{"formula": "CsIClF", "sg": "Cm", "xc": "r2SCAN", "theoretical E_gap [eV]": 3.0}
{"formula": "Rb2AuF", "sg": "I4/mcm", "xc": "r2SCAN+rVV10", "theoretical E_gap [eV]": 1.5}
{"formula": "RbNaNb2O6", "sg": "P4mm", "xc": "PBEsol", "theoretical E_gap [eV]": 1.5}
{"formula": "Sr2IrH5", "sg": "I4mm", "xc": "r2SCAN", "theoretical E_gap [eV]": 0.8}
{"formula": "NaLi3Zr2N4", "sg": "P-3m1", "xc": "HSE06", "theoretical E_gap [eV]": 2.6}
{"formula": "CsB2C4", "sg": "P-62m", "xc": "r2SCAN", "theoretical E_gap [eV]": 0.0}
{"formula": "Zn3BeTe4", "sg": "I-42m", "xc": "HSE06", "theoretical E_gap [eV]": 2.7}
{"formula": "Ca3La3(BO3)5", "sg": "P6_3mc", "xc": "HSE06", "theoretical E_gap [eV]": 6.5}
{"formula": "Li2Br3O2(ClO2)", "sg": "P-1", "xc": "HSE06", "theoretical E_gap [eV]": 3.0}
{"formula": "delafossite CuRhO2", "xc": "DD-r2SCANH with spin-orbit coupling", "theoretical E_gap [eV]": 1.9, "experiment": "band gap 1.9 eV (3-layer polytype, powder, absorption edge in diffuse reflectance)"}
{"formula": "SrPbAlNbO6", "sg": "F-43m", "xc": "HSE06", "theoretical E_gap [eV]": 4.2}
{"formula": "cesium magnesium tribromide", "sg": "P6_3/mmc", "xc": "HSE06", "theoretical E_gap [eV]": 5.5}
{"formula": "RbScTe2", "sg": "R-3m", "xc": "HSE06", "theoretical E_gap [eV]": 1.6}
{"formula": "potassium palladium(II) chloride", "sg": "P4/mmm", "xc": "HSE06", "theoretical E_gap [eV]": 3.1, "experiment": "optical gap 1.83 eV (single crystal, 8 K, optical absorption)"}
{"formula": "Cs2CaTa2O7", "sg": "R-3m", "xc": "HSE06", "theoretical E_gap [eV]": 5.4}
{"formula": "Na6MgCH4I8", "sg": "Imm2", "xc": "HSE06", "theoretical E_gap [eV]": 3.4}
{"formula": "RbLuHgSe3", "sg": "Cmcm", "xc": "HSE06", "theoretical E_gap [eV]": 2.2}
{"formula": "LiMgBS3", "sg": "P6322", "xc": "HSE06", "theoretical E_gap [eV]": 1.9}
{"formula": "Be(SeCN)2", "sg": "Fdd2", "xc": "HSE06", "theoretical E_gap [eV]": 4.4}
{"formula": "CaTa4O11", "sg": "P6_322", "case": "start: r²SCAN", "xc": "GW (G₀W₀@r2SCAN)", "theoretical E_gap [eV]": 5.5, "experiment": "band gap 4.4 eV (powder)"}
{"formula": "RbSn2F5", "sg": "Imm2", "xc": "DD-r2SCANH with spin-orbit coupling", "theoretical E_gap [eV]": 5.8}
{"formula": "ZnGa2TiN4", "sg": "P3m1", "xc": "DD-r2SCANH with spin-orbit coupling", "theoretical E_gap [eV]": 2.2}
{"formula": "TiSi2O6", "sg": "C2/c", "xc": "HSE06", "theoretical E_gap [eV]": 6.2}
{"formula": "BiAlS3", "sg": "Ama2", "xc": "G0W0 with spin-orbit coupling", "theoretical E_gap [eV]": 2.5}
{"formula": "Cs2AgPbCl5", "sg": "Ima2", "xc": "DD-r2SCANH with spin-orbit coupling", "theoretical E_gap [eV]": 3.9}
{"formula": "NaZn2ScS4", "sg": "P-3m1", "xc": "r2SCAN", "theoretical E_gap [eV]": 2.0}
{"formula": "yttrium orthophosphate", "sg": "Cmcm", "xc": "HSE06", "theoretical E_gap [eV]": 6.4, "experiment": "YPO4 (I41/amd): optical gap 8.55 eV (powder, 7 K, exciton peak in VUV luminescence excitation spectrum)"}
{"formula": "Ca2NCl", "sg": "R-3m", "xc": "HSE06", "theoretical E_gap [eV]": 3.5}
{"formula": "LuSeCl", "sg": "Pmmn", "xc": "r2SCAN+rVV10", "theoretical E_gap [eV]": 2.5}
{"formula": "silicon dioxide", "sg": "I4/mcm", "xc": "HSE06", "theoretical E_gap [eV]": 6.8, "experiment": "SiO2 (P3221): optical gap 8.5 eV (the onset of absorption, not the exciton's peak, at 80 K, by optical absorption, on a single crystal)"}
{"formula": "Li4Cd5V8O27", "sg": "P3", "xc": "r2SCAN", "theoretical E_gap [eV]": 1.1}
{"formula": "Ni2H", "sg": "R3m", "xc": "r2SCAN", "theoretical E_gap [eV]": 0.0}